Simulation summary

* BeO$_{2}$ (space group Pa$\bar{3}$): PET-OMat-S (machine-learned potential) lowest zone-center optical phonon frequency (negative if imaginary) 333.8 1/cm, lattice thermal conductivity (κ$_{xx}$ + κ$_{yy}$ + κ$_{zz}$)/3 at 300 K 12.29 W/m·K, average κ$_{L}$ at 300 K (isotopically pure) 12.29 W/m·K
* half-Heusler SnAuSc, 8 GPa: AM05 atomic volume 20.6 Å³/atom [observed: SnAuSc (F-43m) at ambient pressure: volume 22.04 Å³/atom (diffraction)]
* WTiSe3Te (space group P3m1), -4.5% biaxial strain in the (0001) plane: DFT (LDA) calculated VBM–CBM gap 0.00 eV
* ZnAuZr$_{2}$ (space group P4/mmm): TPSS ΔE$_{f}$ -0.38 eV atom⁻¹
* In$_{2}$SMoO$_{8}$ (space group Cmmm): MACE-MPA-0 (machine-learned potential) G$_{Hill}$ 83.53 GPa, E$_{VRH}$ 215.5 GPa, isotropic Poisson ratio (VRH) 0.290, longitudinal wave speed c$_{L}$ in a polycrystal 6.950 km s⁻¹, polycrystalline transverse sound velocity 3.781 km s⁻¹, θ$_{D}$ from elastic constants 556.3 K
* Au$_{4}$PdCa (space group F$\bar{4}$3m): DFT (PBEsol) ΔE$_{f}$ -0.39 eV atom⁻¹
* Zn$_{2}$Pd$_{2}$Ca (space group I4/mmm): OFR2 atomic volume 18.3 Å³/atom
* PtPd$_{2}$MnO$_{6}$ (space group Cmmm): WC magnetic moment 0.43 μB/atom
* Ti$_{2}$HfScO$_{4}$ (space group P2/m), keeping the ScHfTi$_{2}$N$_{4}$ lattice: MS0 near-Fermi-level density of states (DOS, window half-width ≈ 0.2 eV) 0.471 states/eV per atom
* Mg3Zn2S3Se2 (space group R3m): DFT (r2SCAN) lowest zone-center optical phonon frequency (negative if imaginary) 35.19 1/cm, average electronic part of the relative permittivity 4.687, isotropically averaged refractive index n(λ → ∞) 2.165
* ordered In$_{0.6}$Al$_{0.4}$As (space group R3m): r2SCAN50 atomic volume 25.3 Å³/atom
* BiLiS$_{2}$ (space group R$\bar{3}$m), under biaxial strain of -0.75% in the (0001) plane: DFT (r2SCAN) a-axis lattice constant 3.928 Å, c lattice constant 19.02 Å, ρ$_{calc}$ 5.489 g/cm3, average nearest-neighbor distance 2.743 Å, shortest S–neighbor distance in the first coordination shell 2.718 Å, distance from S to its farthest first-shell neighbor 2.818 Å
* ZrNi6Al (space group P4/mmm), +3% biaxial strain in the (110) plane: MACE-MPA-0 (machine-learned potential) (remark: without LO-TO splitting) top zone-centre optical mode 265 1/cm
* Cu$_{5}$Au$_{3}$ (space group Cmmm): DFT (r2SCAN) ΔE$_{f}$ -0.04 eV atom⁻¹
* Al$_{6}$P$_{2}$AsSb$_{3}$ (space group P3m1): DFT (PBEsol) atomic volume 25.0 Å³/atom
* LaIr3Pt2 (space group P6/mmm): MACE-MPA-0 (machine-learned potential) ΔE$_{f}$ -0.49 eV atom⁻¹
* Ta$_{2}$LuLaO$_{8}$ (space group C2): HSE06+BSE (remark: doubtful) binding energy E$_{b}$ of the lowest-energy direct exciton 0.902 eV, photon energy of the first optically allowed exciton resonance 5.359 eV, n$_{BSE}$(589 nm) 2.177
* CuIr$_{7}$ (space group Fm$\bar{3}$m), keeping the Pt$_{7}$Cu lattice: DFT (PBEsol) (remark: doubtful) near-Fermi-level density of states (DOS, window half-width ≈ 0.2 eV) 1.454 states/eV per atom
* Pt$_{2}$NbS$_{3}$Se$_{3}$ (space group P3m1): r2SCAN+D3(BJ) ρ$_{calc}$ 7.385 g/cm3, average nearest-neighbor distance 2.475 Å, a-axis lattice constant 3.558 Å, c lattice constant 16.74 Å, mean bond length between the Nb site and its 6 nearest neighbours 2.611 Å
* Zn$_{2}$CuAl (space group P6$_{3}$/mmc): PET-MAD-S 1.6 (machine-learned potential) (remark: without LO-TO splitting) top zone-centre optical mode 306 1/cm
* ordered Sr$_{0.25}$Ca$_{0.75}$Se (space group Pm$\bar{3}$m): PET-OMAD-S (machine-learned potential) G$_{Hill}$ 31.11 GPa, E$_{VRH}$ 77.26 GPa, maximum phonon frequency at Γ (simulation cell) 187.8 1/cm, ΔE$_{mix}$ vs. Fm$\bar{3}$m SrSe and Fm$\bar{3}$m CaSe 19.72 meV/atom, isotropic Poisson ratio (VRH) 0.242, longitudinal wave speed c$_{L}$ in a polycrystal 4.717 km s⁻¹
* W3Ta8Mo (space group Immm): PET-OMAD-S (machine-learned potential) bulk modulus 208 GPa
* AlCuNi$_{2}$ (space group Pmmm): DFT (LDA) ΔE$_{f}$ -0.40 eV atom⁻¹ [observed: AlCuNi2 (alloy, Pm-3m): formation enthalpy -155.6 kJ/mol, or -0.4032 eV/atom (high-temperature direct reaction calorimetry)]
* L10 PdCo: OFR2 atomic volume 12.8 Å³/atom